Computed values

1. HfZrN2 (space group P-6m2), C substituting for N, 25% C: PBEsol density of states within about 0.4 eV of the Fermi energy 0.258 states/eV per atom
2. Cd2V2O7 (space group C2/m, monoclinic), (110) surface, 16.6 Å thin film: r2SCAN (remark: doubtful: it includes the strain energy of another functional's geometry) surface formation energy 0.55 J/m2
3. VMn (space group Pm-3m): PBEsol theoretical VBM–CBM gap 0.00 eV
4. Mg2SnGeO6 (space group R3): PBEsol a-axis lattice constant 5.132 Å, length of lattice vector c 13.85 Å
5. Au (space group Im-3m), (110) surface, 4.6 Å film: PBEsol average distance from each atom to its closest neighbor 2.806 Å, film thickness measured between the outermost atomic centers 2.332 Å, closest atom–atom distance 2.806 Å
6. Cd2SSe (space group P3m1, trigonal), (11-20) surface, 6.3 Å thin film: HSE06@PBE theoretical min. direct gap 2.739 eV
7. BiSbN2F2 (space group C2/c, monoclinic): PBE+D3(BJ) formation energy per atom -0.72 eV/atom
8. Cd4Ca4As3PCl4 (space group P-6m2, hexagonal): PBE+D4 formation energy per atom -1.10 eV/atom
9. HfZrS3Te (space group Cm), sheet, 1 layer: r2SCAN+D3(BJ) formation energy per atom -1.58 eV/atom
10. 2H-TaS2 (space group P63/mmc), sheet, 3 layers: PBE+D3(BJ) workfunction 5.97 eV; vs expt.: TaS2 (P63/mmc): work function 5.6 eV
11. Au3Ag2 (space group Immm, orthorhombic): PBEsol formation energy per atom -0.04 eV/atom
12. HfZr2N3 (space group P-3m1, trigonal): PET-OMat-S (machine-learned potential) volume per atom 12.0 Å^3/atom
13. Ge2Si3 (space group C2/m, monoclinic), (100) surface, film thickness: 5.7 Å, termination: H: PBE E_surf with the bulk solid and H2 molecules as reference states 0.291 J/m2
14. Si2CGe (space group R3m), (11-20) surface, 7.0 Å film: revPBE (remark: doubtful: it includes the strain energy of another functional's geometry) surface formation energy 0.99 J/m2
15. Y4In4AlGaN10 (space group P2/m): SevenNet-0+D3(BJ) (machine-learned potential) transverse sound velocity v_t of the polycrystalline aggregate 3.005 km s⁻¹, Debye temperature from elastic wave velocities 431.2 K
16. KLaZr2O6 (space group I-42m, tetragonal): PBEsol effective mass of electrons 3.17 m_0